Simulation summary

Compound & measured & Theory & Formation enthalpy [eV/atom] \\
\hline
MgO & formation enthalpy = -601.7 kJ/mol (298 K, Kubaschewski thermochemical tables) & DFT-PBE & -2.68 \\